Task: estimate the DFT-LDA result for alpha-quartz silicon dioxide (P3_221) (+1.6% (0001) biaxial strain).
Answer: volume 12.5 Å³ per atom
Experiment gives unstrained SiO2 (P3221) a volume of 12.56 Å³/atom (298 K, diffraction).

Q: What does MACE-MPA-0 (machine-learned potential) give for ordered Sc0.5Ga0.5N (P3m1) (+1.5% (11-20) biaxial strain)?
A: The volume is 13.3 Å³ per atom.

Task: estimate the MACE-MPA-0 (machine-learned potential) result for NbWCr2N2 (P4/nmm).
Answer: volume 11.0 Å³ per atom

Task: estimate the DFT (PBE) result for paraelectric LiNbO3 (R-3c) (+1.5% biaxial strain in the (11-20) plane).
Answer: volume 11.1 Å³ per atom
In the lab, unstrained LiNbO3 (R-3c) shows a volume of 10.29 Å³/atom (diffraction).

Q: What does SevenNet-l3i5 (machine-learned potential) give for In4GaNAs4 (I4mm)?
A: The volume is 21.8 Å³ per atom.

Q: What does MACE-MPA-0 (machine-learned potential) give for AgAl3 (C2/m) (initial structure: P-1)?
A: The volume is 16.6 Å³ per atom.

Q: What does DFT (PBEsol) give for Ca3SiS (Imma)?
A: The volume is 27.4 Å³ per atom.

Q: What does GFN1-xTB (tight binding) give for ordered In0.8Ga0.2P0.6As0.4 (R3m) (-1.2% (0001) biaxial strain)?
A: The volume is 25.6 Å³ per atom.